Simulation summary

We ran r2SCAN on Mg3MoN4 in Pmn21 and found that its computed band gap is 3.45 eV.

When α-TiPd is calculated with r2SCAN, the volume is 15.5 Å³/atom. Experimentally, TiPd (Pm-3m) has a volume of 16.08 Å³/atom (diffraction).

We ran HSE06 on orthorhombic ZnGeN2 and found that its computed band gap is 3.25 eV. Measurements on it find a band gap of 3.4 eV (vapor-liquid-solid grown, photoluminescence).

We ran r²SCAN+rVV10 on GaAl3Sb4 in P-43m and found that its net magnetic moment is 0.00 μB/atom.

When Hf6InN in R-3 is calculated with r2SCAN, the volume is 19.6 Å³/atom.

When Ti2MnRh in Fm-3m (double counting: fixed, bands: pbesol, kelvin: 600) is calculated with PBEsol+DMFT at 600 K with a fixed double counting, the magnetic ions' share of the states at the poorer edge of the gap by DMFT, taken as 0 if there is no gap or a wide band sets it is 0.00 % and the mean lasting moment of the Mn atoms by DMFT is 0.10 μB.

We ran r²SCAN+rVV10 on HfSb2 in Immm (spin polarization neglected) and found that its shear modulus is 34.6 GPa and its Young's modulus is 91.2 GPa.

We ran HSE06 fit to orders, Monte Carlo on Mg2MnTa2O8 in C2/c (transition: Néel) and found that its Néel temperature by the fit to orders in HSE06 is 3 K.

We ran r2SCAN on CuAlTeS in I212121 and found that its density is 4.59 g/cm³ and its cohesive energy is 3.80 eV/atom.

When AsPO4 in Pnma is calculated with QSGW with the vertex, the band gap by QSGW with the vertex is 8.76 eV and the least direct gap by QSGW with the vertex is 8.76 eV.

We ran r2SCAN on the (130) Sc2FeRu2Rh3B2 surface in Pbam and found that its surface energy is 2.50 J/m2.

We ran HSE06 on FeTi2O5 in Cmcm and found that its bulk modulus in HSE06 is 190 GPa, its shear modulus in HSE06 is 68 GPa and its Young's modulus in HSE06 is 182 GPa.

When PbSnO4 in Cmmm is calculated with r2SCAN, the net magnetic moment is 0.00 μB/atom.

We ran r2SCAN on La3NiAlS7 in P63 and found that its shear modulus is 28 GPa and its Young's modulus is 73 GPa.

We ran TASK on cubic LaGaO3 and found that its computed excess of the least direct gap over the band gap in TASK is 0.27 eV.

When the (100) Lu2Mo4O15 surface in P21/c is calculated with r2SCAN, the ionization energy is 8.50 eV.

We ran r2SCAN on the (010) NaC6H3O4N2·2H2O surface in P-1 and found that its surface energy is 0.17 J/m2.

When CaV2O6 in Pbcn is calculated with HSE06, the computed band gap is 3.90 eV.

When Mn2Fe3 in C2/c is calculated with r2SCAN, the formation energy is 0.17 eV/atom.

When NaCl-type ScBi is calculated with r²SCAN+rVV10, the bulk modulus is 66 GPa.

When Zr5CdPb3 in P63/mcm is calculated with r2SCAN, the formation energy is -0.36 eV/atom.

We ran r²SCAN+DMFT at 300 K with a fixed double counting, paramagnetic on NdCo9Ga4 in I4/mcm (double counting: fixed, bands: r2scan, kelvin: 300) (remark: 4f levels left out; 4f moments left out) and found that its paramagnet's gap by DMFT is 0.0 eV, its paramagnet's largest lasting local moment along one axis by DMFT is 0.35 μB and its largest instantaneous local moment along one axis by DMFT is 1.50 μB.

We ran r²SCAN+rVV10 on Ba2ZnAs2 in Ibam and found that its net magnetic moment is 0.00 μB/atom.

We ran AMSET (on r²SCAN's bands) on Mg2Cd2Te3Se in C2 and found that its mobility of electrons in the cell is 228.2 cm²/(V s) and its mobility of holes in the cell is 29.2 cm²/(V s).